DFT results

## GeHfO4 (P312)
PBE0 results
theoretical energy band gap: 6.86 eV

## MgB2H8 (P42nm)
HSE06@PBE results
theoretical energy band gap: 6.63 eV

## monoclinic HfO$_{2}$, -2% uniaxial strain along [010]
HSE06@PBE results
theoretical energy band gap: 5.91 eV
measured: unstrained HfO2 (monoclinic, P21/c): band gap 5.8 eV

## zinc-blende GaP (F-43m)
GW (G0W0 from PBE) results
theoretical energy band gap: 2.07 eV
measured: band gap 2.26 eV (approximate)

## ordered Sn$_{0.5}$Si$_{0.5}$O$_{2}$ (F-43m), on the lattice of TiSiO4
r²SCAN results
theoretical energy band gap: 4.46 eV

## HgBe$_{3}$S$_{3}$Se (P3m1)
WC results
theoretical energy band gap: 1.20 eV

## monoclinic GeO7Si2Zn (#5), at the lattice parameters of ZnSnSi2O7
HSE06 results
theoretical energy band gap: 4.52 eV

## ordered Cd$_{0.5}$Hg$_{0.5}$S$_{0.5}$Se$_{0.5}$ (R3m), +0.8% uniaxial strain along [0001]
PBEsol results
theoretical energy band gap: 0.00 eV

## ZrSn$_{3}$O$_{8}$ (P2)
HSE06@PBE results
theoretical energy band gap: 4.12 eV

## ZrSSe, freestanding sheet
optB88-vdW results
theoretical energy band gap: 0.74 eV

## Ga$_{2}$AlP$_{3}$ (I-4m2)
r²SCAN results
theoretical energy band gap: 1.98 eV

## MoReS$_{4}$ (Pm), +1% uniaxial strain along [100]
r²SCAN results
theoretical energy band gap: 0.00 eV

## aragonite-type PbCO$_{3}$, -1% biaxial strain in the (001) plane
r2SCAN+rVV10 results
theoretical energy band gap: 3.44 eV
measured: unstrained PbCO3 (Pnma): band gap 4.4 eV

## ordered Pb$_{2}$ZnSe$_{0.5}$Te$_{2.5}$ (Pm), -1% uniaxial strain along [100]
PBE results
theoretical energy band gap: 0.58 eV

## CrO3 (Ama2)
GW (G0W0 from PBEsol) results
theoretical energy band gap: 4.00 eV
measured: optical gap 2.0 eV (crystalline)

## ordered Hf$_{0.5}$Zr$_{0.5}$S$_{0.5}$Se$_{1.5}$ (P3m1)
GW (G0W0 from PBE) results
theoretical energy band gap: 0.84 eV

## CuCrS$_{2}$ (R3m), +1% biaxial strain in the (0001) plane
HSE06 results
theoretical energy band gap: 1.11 eV
measured: CuCrS2 (R3m): band gap 0.83 eV (nanostructure, UV-vis-NIR absorption)

## K$_{3}$P (P6$_{3}$/mmc), on the lattice of K3As
PBE+D3 results
remark: doubtful: the gap is so narrow that the bands may be crossed or inverted
theoretical energy band gap: 0.12 eV

## 2H-VSe2 (P63/mmc)
LDA results
theoretical energy band gap: 0.00 eV

## ordered In$_{0.5}$Ga$_{0.5}$Se (R3m), +3% biaxial strain in the (0001) plane, other dimensions held
PBE+D3(BJ) results
remark: doubtful: the gap is so narrow that the bands may be crossed or inverted
theoretical energy band gap: 0.12 eV

## Al1 La2 Mn1 S6 (P4/mmm, tetragonal)
PBE results
theoretical energy band gap: 0.00 eV

## cubic PbTiO$_{3}$ (Pm-3m)
GW (G0W0 from LDA) results
theoretical energy band gap: 2.80 eV

## MoCo$_{2}$ (Fd-3m), +1.5% uniaxial strain along [001]
PBEsol results
theoretical energy band gap: 0.00 eV

## SnSi$_{5}$Ge$_{5}$C (Pm), -2% uniaxial strain along [100]
GFN1-xTB (tight binding) results
theoretical energy band gap: 0.00 eV

## TiNb3Al2C2 (P-3m1)
PBE results
theoretical energy band gap: 0.00 eV

## BiSbTe$_{3}$, freestanding sheet
HSE06@PBE results
theoretical energy band gap: 1.20 eV

## ZrSeTe, freestanding sheet, +1% uniaxial strain in its plane, at right angles to a shortest lattice vector
LDA results
theoretical energy band gap: 0.00 eV

## Ba$_{2}$FeTaO$_{6}$ (P4/mmm), spins alternating (110) planes
HSEsol results
theoretical energy band gap: 2.22 eV

## ilmenite NaNbO$_{3}$, +2% uniaxial strain along [11-20], other dimensions held
HSE06@PBE results
theoretical energy band gap: 5.93 eV
measured: unstrained NaNbO3 (Pbcm): band gap 3.4 eV (approximate typical value)

## Pb4Se3S (Pm-3m)
optB88-vdW results
theoretical energy band gap: 0.51 eV

## VNb2CN2 (C2), on the lattice of TaNb2CN2
rSCAN results
theoretical energy band gap: 0.00 eV

## Ag$_{2}$Ta$_{4}$O$_{11}$ (R-3c)
HSE06 results
theoretical energy band gap: 4.11 eV
measured: band gap 3.9 eV (powder)